Computed values

UPdSb2 (P4/nmm), +3% biaxial strain parallel to (001), zero out-of-plane strain / HSE06 / magnetic moment: 0.0 μB/atom
RbLi2CrO4 (I-42m), spins ferromagnetic / vdW-DF-cx / density of states within about 0.4 eV of the Fermi level: 0.301 states/eV per atom / spin polarisation near the Fermi level: 95.85 % / largest spin moment on one atom: 0.858 μB
TaTiNbMo3 (P2/m) / r2SCAN / volume: 16 Å³/atom
Ni3Sn2Bi (Cmcm) / r2SCAN / formation energy: -0.1 eV/atom
hexagonal Ga2S3 / HSE06 / lattice constant a: 6.506 Å / lattice constant c: 18.14 Å / density: 3.529 g/cm³ / mean distance to the nearest neighbour: 2.247 Å [experimental value: a = 6.385, c = 18.04 Å (diffraction structure determination); Ga2S3 (α): density = 3.65 g/cm³]
Hf3VN (Pm-3m) / PBEsol / formation energy: -0.7 eV/atom
SrAg2GeS4 (Pmn21), +3% biaxial strain parallel to (100), zero out-of-plane strain / PBEsol / hole mass (harmonic mean over directions): 0.948 m_e / energy relative to the unstrained cell: 10.02 meV/atom / mean in-plane stress, positive in tension: 2.277 GPa
Sc2GeO4 (R-3m), pressure: 3 GPa / PBEsol / hole mass (harmonic mean over directions): 2.158 m_e